Computed values

When Ta2VSnSe8 in P3m1 (uniaxial strain ∥ [11-20]: -2%) is calculated with r2SCAN+rVV10, the lattice parameter a is 3.575 Å, the cell length c is 25.19 Å, the crystallographic density D_x is 7.023 g/cc, the average distance from each atom to its closest neighbor is 2.590 Å, the shortest Sn–neighbor distance in the first coordination shell is 2.637 Å and the distance from tin to the furthest atom in its first coordination sphere is 2.654 Å. When PtPd2NiGe4 in Pm is calculated with DFT (PBEsol), the ΔH_f is -0.47 eV atom⁻¹. We ran DFT (r2SCAN) on Fe10MnCo in P-1 (remark: doubtful) and found that its theoretical energy gap is 0.00 eV. When C3H20N4S10 in Fmm2 (external pressure of 1.5 GPa) is calculated with HSE06+D3(BJ), the theoretical E_g (direct) is 2.539 eV. When C2N4O4S3 in C2/c (external pressure of 4.5 GPa) is calculated with HSE06+D3, the theoretical energy gap is 2.39 eV. When Mg6Zn4CdSi in Cmmm is calculated with PET-MAD-S 1.6 (machine-learned potential), the ΔH_f is -0.04 eV atom⁻¹. When Ni2AuAgIn4 in P2/m is calculated with DFT (PBEsol), the volume per atom is 19.4 Å³ per atom. We ran hybrid DFT (HSE06) on ZrNi3Ge2Si2 in Pm (remark: without LO-TO splitting) and found that its top zone-centre optical mode is 421 cm⁻¹. We ran DFT (r2SCAN) on ordered Ge0.8Si0.2C in Cm (uniaxial strain ∥ [010]: +1%) (remark: doubtful) and found that its density of states within about 0.2 eV of the Fermi energy is 0.084 states/eV per atom. When Pt3Fe2Co in Pmm2 is calculated with PBEsol+DMFT, the largest long-lived d-shell local moment in the paramagnetic state is 2.347 Bohr magnetons and the largest instantaneous d-shell magnetic moment is 2.674 Bohr magnetons. When Y2ScRu9 in R-3m is calculated with v2-sregTM, the density of states within about 0.4 eV of the Fermi energy is 1.273 states/eV per atom, the spin polarisation near the Fermi level is 0.26 % and the maximum local spin moment is 0.527 Bohr magnetons. In experiments on unstrained ScVO4 (I41/amd), the optical gap is 3.49 eV (77 K, lowest band of the luminescence excitation spectrum). We ran hybrid DFT (HSE06) on scheelite-type ScVO4 in I41/a (-2.4% uniaxial strain along [110]) and found that its theoretical E_g (direct) is 3.871 eV, its E_strained − E_unstrained is 2.324 meV/atom and its tension-positive uniaxial stress is -2.700 GPa. When AgZnTe2 in I-42d (uniaxial strain ∥ [110]: +1.5%) is calculated with DFT (r2SCAN), the average Poisson strain is -0.606 %. When La3Ni2N6 in I4/mmm (at 1.5 GPa) is calculated with DFT (r2SCAN), the volumetric strain is -0.888 %. We ran DFT (PBEsol) on Ti2FeIr2CoAl2 in P-4m2 and found that its total magnetic moment per atom is 0.11 μ_B/atom. We ran DFT (LDA) on wurtzite-stannite Cu2HgSiS4 (remark: doubtful: it includes the strain energy of another functional's geometry) and found that its ΔH_f is -0.52 eV atom⁻¹.